Simulation summary

GGA-PBEsol run on In₂AlP₂As (Cm), (010) surface, film 6.2 angstroms in thickness finished: calculated smallest direct gap = 0.902 eV
HSE06@PBE run on 2H-aluminum phosphide finished: calculated smallest direct gap = 3.227 eV; vs measured: AlP (zincblende, F-43m): smallest direct gap 3.62 eV (300 K, excitonic gap, photoluminescence)
r²SCAN+D4 run on zincblende magnesium oxide, (110) surface, film 4.9 angstroms in thickness finished: calculated smallest direct gap = 3.355 eV; vs measured: bulk MgO (Fm-3m): band gap 7.7 eV (direct, optical)
r2SCAN meta-GGA run on CsInI₂ (P3̄m1) finished: calculated smallest direct gap = 2.880 eV
rVV10 run on matlockite-type SrFBr, (100) surface, film 4.2 angstroms in thickness finished: calculated smallest direct gap = 4.430 eV
GGA-PBE run on SiGeO₄ (Cmmm) finished: calculated smallest direct gap = 2.599 eV
DFT-LDA run on MgZnBr₄ (C2/m), sheet, 3 ML finished: calculated smallest direct gap = 3.247 eV
r2SCAN meta-GGA run on MgZnO₂ (P3m1) finished: calculated smallest direct gap = 2.215 eV; vs measured: MgZnO2 (alloy, P63mc): band gap 4.5 eV (film)
HSE06@PBE run on SC16 aluminum arsenide, (001) surface, film 7.0 angstroms in thickness finished: calculated smallest direct gap = 2.737 eV; vs measured: bulk AlAs (F-43m): smallest direct gap 3.0 eV (approximate)
HSE06 hybrid DFT run on chalcopyrite beryllium silicon nitride, (110) surface, film 5.8 angstroms in thickness finished: calculated smallest direct gap = 4.405 eV
GGA-PBE run on K₂ClBr (R3̄m), (112̄0) surface, film 8.8 angstroms in thickness finished: calculated smallest direct gap = 3.958 eV
GGA-PBE run on CdHgTe₂ (P3m1), (112̄0) surface, film 6.9 angstroms in thickness finished: calculated smallest direct gap = 1.514 eV